C4H12Br4CuN2 (C2/c), at 3 GPa by HSE06+D3 -> longest N–neighbour distance in the first coordination sphere 1.031 Å, relative volume change -13.73 %
monoclinic CaSeF (C2/m) by DFT-PBEsol -> mean atomic volume 21 Å3/atom
rhombohedral Hg$_2$Zn$_5$S$_5$Se$_2$ (R3m) by PET-OMat-S (machine-learned potential) -> mean atomic volume 23 Å3/atom
In2Ge2O7 (Fd-3m) by DFT-HSE06 -> a 9.725 Å, mass density 7.033 g/cm³, mean distance to the closest neighbouring atom 1.942 Å, shortest Ge–X distance (X in the first shell) 1.881 Å, longest Ge–neighbour distance in the first coordination sphere 1.881 Å
rhombohedral BaRuNi$_3$O$_8$ (barium ruthenium nickel oxide) (R$\bar{3}$m) by PBEsol+DMFT -> maximum PM-phase persistent d-shell moment 2.019 μB, max. d-shell μ$_{inst}$ 2.476 μB
hexagonal intermetallic Pt$_5$Cu (P$\bar{6}$2m) by MACE-MPA-0 (machine-learned potential) (remark: without LO-TO splitting) -> ω$_{max}$(Γ) 165 1/cm
orthorhombic NaH$_6$PO$_6$ (P2$_1$2$_1$2$_1$) by SevenNet-0 (machine-learned potential) -> mean atomic volume 10 Å3/atom [experimental value: volume = 9.77 Å³/atom (diffraction)]
Ta2As2SO (P-1) by MACE-MPA-0 (machine-learned potential) (remark: doubtful: it relaxed to a cell whose proportions differ from the given one's by over 8%) -> formation energy per atom -0.9 eV per atom
tetragonal intermetallic FePt$_2$Zn (P4/mmm) by DFT (LDA) -> DOS near E$_F$ (about ±0.2 eV) 0.498 states/eV per atom, Fermi-surface average of v$_F$ 5.368 10⁵ m/s, near-E$_F$ spin polarization -37.41 %, largest local spin magnetic moment μ$_{spin}$ 2.838 μB, orbital part of the moment on the most strongly magnetic element 0.094 μB
orthorhombic intermetallic Ag$_2$Zn$_5$Al (Pbam) by DFT-r2SCAN -> mean atomic volume 15 Å3/atom
orthorhombic Zr$_2$TiNi$_2$Si$_3$ (zirconium titanium nickel silicide) (Cmc2$_1$) by optPBE-vdW (remark: doubtful: it includes the strain energy of another functional's geometry) -> formation energy per atom -0.8 eV per atom
AlVNb2O8 (Cm), spins ferromagnetic by DFT-r2SCAN -> largest local spin magnetic moment μ$_{spin}$ 1.771 μB
hexagonal CaIrO$_3$ (calcium iridate) (P6$_3$22), +1.5% biaxial strain in the (0001) plane by DFT-r2SCAN -> a 5.563 Å, cell length c 5.150 Å, mass density 6.744 g/cm³, mean distance to the closest neighbouring atom 2.100 Å, shortest Ca–X distance (X in the first shell) 2.391 Å, longest Ca–neighbour distance in the first coordination sphere 2.391 Å
orthorhombic intermetallic LaScAl$_4$ (Pmma) by DFT-PBEsol -> formation energy per atom -0.5 eV per atom
tetragonal YRu$_2$P$_2$ (yttrium ruthenium phosphide) (P4/nmm) by DFT-HSE06 (remark: doubtful: it includes the strain energy of another functional's geometry) -> formation energy per atom -1.2 eV per atom
CaGdPTe (R3m) by DFT-r2SCAN -> single-crystal elastic constant C33 98.71 GPa, single-crystal elastic constant C44 43.95 GPa, largest local spin magnetic moment μ$_{spin}$ 7.037 μB, Poisson's ratio (Voigt–Reuss–Hill average) 0.223, longitudinal wave speed c$_L$ in a polycrystal 4.557 km s⁻¹, v$_t$ (polycrystal) 2.721 km s⁻¹